First-principles data

DFT (PBEsol) gives β-CuGaO2 (-1% (100) biaxial strain) a frequency of the lowest Γ-point optical mode (negative values denote imaginary frequencies) of 57.65 1/cm.
SCAN predicts that a two-dimensional (2D) nanosheet of GeBi2Te4 has a calculated Eg (direct) of 0.625 eV.
Experimentally, Li2SO4 (P21/c) has a = 8.474 Å (diffraction, on the paper's own axes). Experimentally, unstrained Li2SO4 (P21/c) has a density of 2221 kg/m³. DFT (r2SCAN) gives β-Li2SO4 (ε_[010] = -1.5%, uniaxial) a unit-cell parameter a of 8.491 Å, a lattice parameter b of 4.871 Å, a lattice parameter c of 8.258 Å, a ρ of 2.246 g/cc, a nearest-neighbor distance averaged over all atoms of 1.604 Å and a shortest S nearest-neighbour distance of 1.478 Å.
DFT (PBE) predicts that a two-dimensional (2D) nanosheet of Sr3SnO4 has a unit-cell parameter a of 4.987 Å, a lattice parameter b of 5.144 Å, a nearest-neighbor distance averaged over all atoms of 2.316 Å and an out-of-plane distance between the outermost atoms of 2.647 Å.
Experimentally, LiTaO3 (R3c) has a formation enthalpy of -1419.2 kJ/mol (hexagonal, 298 K). DFT (PBE) gives ferroelectric LiTaO3 (space group R3c) (remark: doubtful: it includes the strain energy of another functional's geometry) an enthalpy of formation of -2.7 eV atom⁻¹.
DFT (PBE) predicts that Ca2Ag3Ga3 (space group Pm) (-3% (010) biaxial strain) has a d_max from Ca to its first coordination shell of 3.888 Å and a relative change in the (010) interplanar spacing of 2.521 %.
PET-OMAD-S (machine-learned potential) gives Cs2Au2Br3Cl3 (space group Fmm2) a frequency of the lowest Γ-point optical mode (negative values denote imaginary frequencies) of 21.22 1/cm.
DFT (PBEsol) gives SnAl7 (space group P4/mmm) (lattice fixed to that of GaAl7) a density of states N(E) averaged over approximately EF ± 0.2 eV of 0.392 states/eV per atom.
SevenNet-0+D3(BJ) (machine-learned potential) gives AsF5 (space group I4/m) (-1.6% biaxial strain in the (001) plane) an E_strain of 0.503 meV per atom and a direction-averaged in-plane stress σip (positive for tension) of -0.369 GPa.
When K3Bi (P63/mmc) is measured, the volume is 45.17 Å³/atom (diffraction). DFT (r2SCAN) predicts that cubic K3Bi has an atomic volume of 39 Å^3/atom.
In the lab, Bi2SeTe2 (R-3m) shows a band gap of 0.3 eV (n-type). HSE06@PBE predicts that Bi2SeTe2 (space group R3m) has a calculated Eg (direct) of 0.720 eV.
As measured, NaTaO3 (orthorhombic, Pnma) at ambient pressure has a band gap of 4.1 eV (direct). r2SCAN+SOC predicts that NaTaO3 (space group P4/mbm) (8 GPa) has a calculated Eg of 2.8 eV.
LDA (VWN) predicts that TiSnS4 (space group P-3m1) (on the lattice of HfSnS4) has a hole effective mass mh* harmonically averaged over directions of 0.828 mₑ.
PBE+U predicts that CsVAs2O8 (space group C2/m) has an enthalpy of formation of -1.9 eV atom⁻¹.
PET-OMat-S (machine-learned potential) gives La2IrCuSb4 (space group P-4m2) a frequency of the lowest Γ-point optical mode (negative values denote imaginary frequencies) of -31.45 1/cm.
In experiments on TiNi2Al (Fm-3m), the density is 6.38 g/cm³ (DO3) and a = 5.85 Å (L2_1 (Heusler)). DFT (PBEsol) predicts that TiNi2Al (space group Fm-3m) has a ρ of 6.454 g/cc, a nearest-neighbor distance averaged over all atoms of 2.523 Å, a unit-cell parameter a of 5.827 Å and a Ti-site bond length averaged over the 8 nearest neighbours of 2.523 Å.